La3Nb2N6 (I4/mmm): theory against experiment

Volume. Measurements give 15.17 Å³/atom (155 K, diffraction). Calculations give 15.08 Å³/atom with optB86b-vdW, 15.32 Å³/atom with PBE, 15.22 Å³/atom with r2SCAN and 14.56 Å³/atom with LDA.